| compound | symmetry | case | method | remark | result | experiment |
|---|---|---|---|---|---|---|
| Ag$_2$ZnSiSSe$_3$ | Cm | - | DFT-PBEsol | - | mean electron effective mass 0.10 m_e | - |
| Zr$_4$N$_3$ | I4/mmm | - | DFT-HSE06 | - | density of states within about 0.2 eV of the Fermi level 0.370 states/eV per atom | - |
| BaSrLaTaO$_6$ | Cm | - | DFT-r2SCAN | - | theoretical smallest direct gap 4.396 eV | - |
| AlNiF$_6$ | R-3 | - | DFT-PBEsol | doubtful: the cell is unstable against strain in DFT | elastic constant C11 -27.20 GPa; elastic constant C12 -115.6 GPa; elastic constant C13 -91.56 GPa; elastic constant C33 -0.97 GPa; elastic constant C44 66.48 GPa | - |
| HfGe2 | Cmcm | - | DFT-r2SCAN | without LO-TO splitting | highest zone-center phonon frequency 238 cm-1 | - |
| Mg2YRu2 | I4/mmm | - | SevenNet-0 (machine-learned potential) | - | lowest optical phonon at the zone centre (negative if imaginary) 96.23 cm⁻¹ | - |
| CoTeI | Pmmn | +1.6% uniaxial strain along [100] | DFT (LDA) | - | theoretical band gap 0.00 eV | - |
| WC-type NbN | P-6m2 | -1% biaxial strain in the (10-10) plane | PET-OMat-S (machine-learned potential) | - | energy relative to the unstrained cell 5.138 meV/atom; mean in-plane stress, positive in tension -7.492 GPa | - |
| Au$_5$Sn | C2 | - | DFT-r2SCAN | - | volume 18.4 Å³/atom | Au5Sn (R32): volume 17.88 Å³/atom (diffraction) |
| YAlCO | P6$_3$mc | - | DFT (LDA) | - | hole mass (harmonic mean over directions) 0.660 m_e | - |
| LaTi$_2$InC | P4/mmm | - | SCAN+rVV10 | - | spin polarisation near the Fermi level 34.40 %; largest spin moment on one atom 0.670 μB | - |
| BaSr$_3$Cu$_2$O$_4$Se$_2$ | I4mm | - | DFT-r2SCAN | - | density 5.652 g/cm³; mean distance to the nearest neighbour 2.406 Å; lattice constant a 5.571 Å; lattice constant c 14.19 Å; mean distance from Ba to its 4 nearest neighbours 2.726 Å; mean distance from Sr to its 4 nearest neighbours 2.584 Å | - |